{"compound": "gallium oxide (Ga2O3)", "space_group": "C2/m", "method": "r²SCAN", "mean atomic volume [Å^3/atom]": 11.0}
{"compound": "Ag1 As1 Sc2 Se2", "space_group": "I-4m2", "system": "uniaxial strain ε = +3% along [100]", "method": "revTPSS", "mean atomic volume [Å^3/atom]": 27.6}
{"compound": "InGa2AlSb4", "space_group": "P3m1", "method": "r²SCAN", "mean atomic volume [Å^3/atom]": 30.5}
{"compound": "WCu4Al3 intermetallic", "space_group": "P4/mmm", "method": "r2SCAN-L", "mean atomic volume [Å^3/atom]": 13.1}
{"compound": "Pd2AgCu3 intermetallic", "space_group": "P4/mmm", "method": "PET-OMAD-S (machine-learned potential)", "mean atomic volume [Å^3/atom]": 13.3}
{"compound": "FeRh3Al2 intermetallic", "space_group": "P4/mmm", "system": "uniaxial strain ε = +1.5% along [100]", "method": "PBEsol", "mean atomic volume [Å^3/atom]": 13.1}
{"compound": "Cd1 S1 Sn4 Te4", "space_group": "R3m", "method": "r²SCAN", "mean atomic volume [Å^3/atom]": 29.7}
{"compound": "HfNiCuIn intermetallic", "space_group": "F-43m", "system": "-3% equibiaxial strain in (001)", "method": "HISS+SOC", "mean atomic volume [Å^3/atom]": 15.2}
{"compound": "lanthanum silver silicide (LaAgSi)", "space_group": "I41md", "method": "HSE03", "mean atomic volume [Å^3/atom]": 23.9}
{"compound": "Cl6 Pb1 Rb1 Sb1", "space_group": "P312", "method": "r²SCAN", "mean atomic volume [Å^3/atom]": 35.7}
{"compound": "F6 K1 P1", "space_group": "Fm-3m", "method": "PBEsol", "mean atomic volume [Å^3/atom]": 19.1, "measured": "F6 K1 P1 (Pa-3): volume = 14.32 Å³/atom (diffraction)"}
{"compound": "YPd3Al2", "space_group": "P6/mmm", "method": "r2SCAN+SOC", "mean atomic volume [Å^3/atom]": 17.4}